[TM] Cd3Ga2HfO8 [Cm], neutral O vacancy (site 2 of 8), 28-atom cell, from the pure elements (remark: doubtful: it includes the strain energy of another functional's geometry): defect formation energy = 4.85 eV
[r2SCAN] orthorhombic lithium metazirconate [Cmmm], (010) surface plane, 9.5 Å thick film: calculated direct band gap = 4.659 eV [experimental value: bulk Li2ZrO3 (C2/c): smallest direct gap = 5.5 eV (powder, UV-vis diffuse reflectance)]
[PBEsol] monoclinic AuAsTe [P21/c], (001) surface plane, 12.9 Å thick film: electronic DOS in a window of about ±0.2 eV centered on the Fermi energy = 0.401 states/eV per atom
[PBEsol] tetragonal Ir2TbSi2 [P4/nmm], (100) surface plane, 6.1 Å thick film: calculated energy gap = 0.00 eV
[PBEsol] hexagonal In2RhY6 [P-62m], neutral missing Y atom (14-fold site), 27 atoms per supercell, pure elements as reference: defect formation energy = 1.93 eV
[HSE06] hexagonal FeMnSi [P-62m], (10-10) surface plane, 21.8 Å thick film: net magnetic moment μ = 1.80 μ_B/atom
[r2SCAN] orthorhombic Zn6CuIr [Pmm2], substitutional Au on the Cu site, substituted fraction x = 1/4: electronic DOS in a window of about ±0.4 eV centered on the Fermi energy = 0.279 states/eV per atom
[MS-PBEl] tetragonal FeNb2 [I4/mcm]: electronic DOS in a window of about ±0.4 eV centered on the Fermi energy = 1.095 states/eV per atom